Simulation summary

| formula | symmetry | case | observed | functional | remark | volume [Å³/atom] |
|---|---|---|---|---|---|---|
| zinc-blende Si$_{0.5}$Ge$_{0.5}$ | - | +1.2% biaxial strain in the (110) plane | - | MS2 | - | 21.8 |
| ordered Sn$_{0.5}$Ge$_{1.5}$C | Cm, No. 8 | at 2 GPa | - | DFT-LDA | - | 15.4 |
| rock-salt indium nitride | - | -1% uniaxial strain along [111] | unstrained InN (P63mc): volume = 15.39 Å³/atom (diffraction) | r2SCAN+rVV10 | - | 12.5 |
| LaFeCoP$_2$ | I$\bar{4}$m2, No. 119 | - | - | optB88-vdW+U | - | 16.0 |
| cubic boron arsenide | - | -1.5% uniaxial strain along [001] | unstrained BAs (F-43m): volume = 13.63 Å³/atom (diffraction) | HISS | - | 13.3 |
| VNi6In | P4/mmm | - | - | DFT-LDA | - | 11.3 |
| ordered HgSnAs$_{1.5}$Sb$_{0.5}$ | C2, No. 5 | - | - | DFT (PBEsol) | - | 29.6 |
| orthorhombic SrCuO$_2$ | - | - | - | optPBE-vdW | - | 14.8 |
| BaTa2S6 | P-31m | - | - | r2SCAN meta-GGA | - | 26.6 |
| PtGe2 | Fm-3m | - | PtGe2 (Pnnm): volume = 17.39 Å³/atom (diffraction) | HSE06 hybrid DFT | - | 18.0 |
| alpha-carbon monoxide | - | - | - | DFT-LDA | - | 17.0 |
| SrBa3S4 | Cmmm | - | - | DFT (PBEsol) | - | 30.6 |
| Sr$_2$Au$_2$ZnSi$_5$ | Amm2, No. 38 | -0.5% uniaxial strain along [100] | - | MACE-MPA-0 (machine-learned potential) | - | 20.0 |
| B2 CoFe | Pm$\bar{3}$m, No. 221 | -3% biaxial strain in the (111) plane | unstrained CoFe (Pm-3m): volume = 11.66 Å³/atom (diffraction) | PET-OMat-S (machine-learned potential) | doubtful: this method may have relaxed the cell to another structure than the given one | 10.8 |
| tetragonal TiIr | - | - | volume = 15.21 Å³/atom (diffraction) | DFT-LDA | - | 14.3 |
| Bi2S2BrCl | Pmm2 | - | - | HSE06+D3 | - | 30.1 |
| Hf$_2$MnRu | Fm$\bar{3}$m, No. 225 | - | - | PET-OMat-S (machine-learned potential) | - | 16.5 |
| laitakarite (Bi4Se3) | R-3m | - | volume = 30.08 Å³/atom (diffraction) | vdW-DF-cx | - | 30.8 |
| WVCSi | Pmm2 | - | - | MS0 | - | 12.4 |
| PbCd$_2$SeTe$_2$ | Cm, No. 8 | -0.75% uniaxial strain along [010] | - | DFT (PBEsol) | - | 35.2 |
| Ga$_2$AlN$_2$P | Imm2, No. 44 | +1.5% biaxial strain in the (100) plane | - | DFT (PBEsol) | - | 14.0 |
| ordered Mg$_{0.5}$Cd$_{0.5}$CoO$_2$ | R3m, No. 160 | - | - | DFT (PBEsol) | not the ground state | 12.3 |
| Li$_2$Ba$_2$BiAs | P$\bar{6}$m2, No. 187 | - | - | SCAN+rVV10 | - | 29.8 |
| InGa$_5$As$_3$Sb$_3$ | P3m1, No. 156 | +0.8% biaxial strain in the (0001) plane | - | N12 | - | 26.8 |